Computed values

r²SCAN predicts that a freestanding sheet of SnPtS4 (+3% uniaxial strain along the shortest lattice vector) has a lattice parameter a of 3.715 Å, a b of 6.191 Å, an average nearest-neighbour interatomic distance of 2.430 Å, a z_max − z_min of the atomic positions of 2.775 Å, a shortest bond length from Pt to its first coordination sphere of 2.396 Å and a longest center-to-vertex distance in the Pt coordination polyhedron of 2.421 Å.
rev-vdW-DF2 gives SnPbSeTe in Pmn21 (under an applied pressure of 3 GPa) a lattice parameter a of 4.369 Å, a b of 11.78 Å, a c-axis lattice parameter of 4.444 Å, a mass per unit volume of 7.730 g/cc, an average nearest-neighbour interatomic distance of 2.899 Å and a shortest bond length from Sn to its first coordination sphere of 2.741 Å.
GGA-PBE predicts that Fe3CoPdNi in P4mm has a lattice parameter a of 3.001 Å, a c-axis lattice parameter of 8.253 Å, a mass per unit volume of 8.746 g/cc and an average nearest-neighbour interatomic distance of 2.491 Å.
GGA-PBE gives Y2FeAlO6 in Fm-3m (under an applied pressure of 20 GPa) a lattice parameter a of 7.246 Å, a mass per unit volume of 6.226 g/cc, an average nearest-neighbour interatomic distance of 1.954 Å, a shortest bond length from O to its first coordination sphere of 1.799 Å, a longest center-to-vertex distance in the O coordination polyhedron of 1.824 Å and a volumetric change of -7.906 %.
GGA-PBE predicts that YNb3C3 in P-6m2 ((0001) in-plane biaxial strain of -3%) has a lattice parameter a of 3.372 Å, a c-axis lattice parameter of 11.16 Å, a mass per unit volume of 6.098 g/cc, an average nearest-neighbour interatomic distance of 2.096 Å, a shortest bond length from Nb to its first coordination sphere of 1.947 Å and a longest center-to-vertex distance in the Nb coordination polyhedron of 2.429 Å.
GGA-PBE predicts that ScCr4P2 in P42/mnm has a lattice parameter a of 6.845 Å and a c-axis lattice parameter of 3.851 Å.
In the lab, Ni2MnSn (Fm-3m) shows a = 6.048 Å (L2_1 (Heusler)). GGA-PBEsol predicts that Heusler Ni2MnSn in Fm-3m has a lattice parameter a of 5.963 Å, a mass per unit volume of 9.119 g/cc, an average nearest-neighbour interatomic distance of 2.582 Å, a shortest bond length from Mn to its first coordination sphere of 2.582 Å and a longest center-to-vertex distance in the Mn coordination polyhedron of 2.582 Å.
GGA-PBE predicts that CoZrP2 in P4/nmm (+3% uniaxial strain along [001]) has a lattice parameter a of 3.569 Å, a c-axis lattice parameter of 9.180 Å, a mass per unit volume of 6.024 g/cc, an average nearest-neighbour interatomic distance of 2.442 Å, a shortest bond length from P to its first coordination sphere of 2.245 Å and a longest center-to-vertex distance in the P coordination polyhedron of 2.773 Å.
GGA-PBEsol gives CaSn3Se2S2 in P4/mmm ((001) in-plane biaxial strain of +1%) a lattice parameter a of 5.891 Å, a c-axis lattice parameter of 5.824 Å, a mass per unit volume of 5.079 g/cc, an average nearest-neighbour interatomic distance of 2.912 Å, a shortest bond length from Ca to its first coordination sphere of 2.912 Å and a longest center-to-vertex distance in the Ca coordination polyhedron of 2.946 Å.
PBE+U predicts that Cs6TiCrO7 in Pc has a lattice parameter a of 7.313 Å, a b of 10.01 Å, a c-axis lattice parameter of 12.38 Å and a conventional unit-cell parameter β of 124.7 degrees.
GGA-PBEsol predicts that Au6CdZrSe6 in R3 ((0001) in-plane biaxial strain of -0.75%) has a lattice parameter a of 7.647 Å, a c-axis lattice parameter of 19.84 Å, a mass per unit volume of 9.219 g/cc, an average nearest-neighbour interatomic distance of 2.536 Å, a shortest bond length from Cd to its first coordination sphere of 2.611 Å and a longest center-to-vertex distance in the Cd coordination polyhedron of 2.611 Å.
GGA-PBE gives In3Ga3AlSb7 in R3m a lattice parameter a of 4.526 Å, a c-axis lattice parameter of 77.67 Å, a mass per unit volume of 5.181 g/cc and an average nearest-neighbour interatomic distance of 2.731 Å.
PBE+D3(BJ) predicts that ordered Ta0.75Nb0.25S2 in Pmm2 ((010) in-plane biaxial strain of +1%) has a lattice parameter a of 3.331 Å, a b of 11.61 Å, a c-axis lattice parameter of 5.779 Å, a mass per unit volume of 6.628 g/cc, an average nearest-neighbour interatomic distance of 2.470 Å and a shortest bond length from Ta to its first coordination sphere of 2.459 Å.
Experiment gives unstrained SnO2 (rutile, P42/mnm) a = 4.74, c = 3.188 Å. Experiment gives unstrained SnO2 (tetragonal, P42/mnm) a density of 6.9 g/cm³. GGA-PBEsol gives rutile SnO2 in P42/mnm (+1.6% axial strain in the [001] direction) a lattice parameter a of 4.734 Å, a c-axis lattice parameter of 3.257 Å, a mass per unit volume of 6.856 g/cc, an average nearest-neighbour interatomic distance of 2.054 Å, a shortest bond length from O to its first coordination sphere of 2.054 Å and a longest center-to-vertex distance in the O coordination polyhedron of 2.080 Å.
As measured, NiTi (P21/m) has a = 2.884, b = 4.11, c = 4.665 Å (10 K, powder neutron diffraction, on the paper's own axes) and a density of 6.45 g/cm³ (martensite). GGA-PBE predicts that NiTi in P21/m has a lattice parameter a of 2.927 Å, a b of 4.018 Å, a c-axis lattice parameter of 4.922 Å, a mass per unit volume of 6.394 g/cc, an average nearest-neighbour interatomic distance of 2.544 Å and a conventional unit-cell parameter β of 107.1 degrees.
In experiments on Ni2In (β, NiAs type, P63/mmc) at ambient pressure, a = 4.17, c = 5.12 Å. GGA-PBE predicts that hexagonal Ni2In in P63/mmc (at 2 GPa) has a lattice parameter a of 4.300 Å, a c-axis lattice parameter of 5.228 Å, a mass per unit volume of 9.213 g/cc, an average nearest-neighbour interatomic distance of 2.526 Å, a shortest bond length from In to its first coordination sphere of 2.482 Å and a longest center-to-vertex distance in the In coordination polyhedron of 2.806 Å.
LDA gives Pb2BiTaO6 in P4/mmm a lattice parameter a of 4.176 Å, a c-axis lattice parameter of 8.398 Å, a mass per unit volume of 10.21 g/cc and an average nearest-neighbour interatomic distance of 2.210 Å.
GGA-PBE predicts that ordered Sn0.625Si0.375 in P-43m has a lattice parameter a of 6.213 Å, a mass per unit volume of 4.694 g/cc and an average nearest-neighbour interatomic distance of 2.674 Å.
GGA-PBEsol predicts that SiGeN2O in P21 has a lattice parameter a of 5.372 Å, a b of 4.987 Å, a c-axis lattice parameter of 5.390 Å, a mass per unit volume of 3.725 g/cc, an average nearest-neighbour interatomic distance of 1.699 Å and a conventional unit-cell parameter β of 116.7 degrees.
GGA-PBEsol gives Pb2HfTiO6 in Imm2 a lattice parameter a of 5.711 Å, a b of 8.021 Å, a c-axis lattice parameter of 5.775 Å, a mass per unit volume of 9.248 g/cc and an average nearest-neighbour interatomic distance of 2.039 Å.
Experimentally, unstrained Sb2WO6 (tungstibite, P21212) has a density of 6.9 g/cm³ (single crystal). GGA-PBEsol predicts that Sb2WO6 in Aea2 (-1% biaxial strain in the (010) plane) has a lattice parameter a of 5.261 Å, a b of 17.15 Å, a c-axis lattice parameter of 5.365 Å, a mass per unit volume of 7.182 g/cc, an average nearest-neighbour interatomic distance of 1.938 Å and a shortest bond length from Sb to its first coordination sphere of 2.039 Å.
When CuAlTe2 (chalcopyrite, I-42d) at ambient pressure is measured, the density is 5.5 g/cm³. GGA-PBEsol gives CuAlTe2 in P3m1 (under an applied pressure of 4 GPa) a lattice parameter a of 4.144 Å, a c-axis lattice parameter of 6.834 Å, a mass per unit volume of 5.647 g/cc, an average nearest-neighbour interatomic distance of 2.497 Å, a shortest bond length from Te to its first coordination sphere of 2.467 Å and a longest center-to-vertex distance in the Te coordination polyhedron of 2.668 Å.
GGA-PBE predicts that Sm2FeGe3 in P6/mmm has a lattice parameter a of 8.390 Å and a c-axis lattice parameter of 4.125 Å.
GGA-PBE predicts that TaNbAsP in Cm has a lattice parameter a of 12.08 Å, a b of 3.425 Å, a c-axis lattice parameter of 6.764 Å, a mass per unit volume of 9.389 g/cc, an average nearest-neighbour interatomic distance of 2.561 Å and a conventional unit-cell parameter β of 106.3 degrees.